How well do first-principles methods describe orthorhombic BaVS3 (Cmc21)?

Volume
- measured: 21.73 Å³/atom (diffraction)
- calculated, CHGNet 0.3.0 (machine-learned potential): 22.29 Å³/atom
- calculated, MACE-MPA-0 (machine-learned potential): 22.07 Å³/atom
- calculated, r2SCAN: 23.34 Å³/atom
- calculated, PBEsol: 20.83 Å³/atom
- calculated, r²SCAN+rVV10: 22.4 Å³/atom
- calculated, HSE06+D3: 21.47 Å³/atom
- calculated, PBE: 22.29 Å³/atom
- calculated, SevenNet-0 (machine-learned potential): 22.47 Å³/atom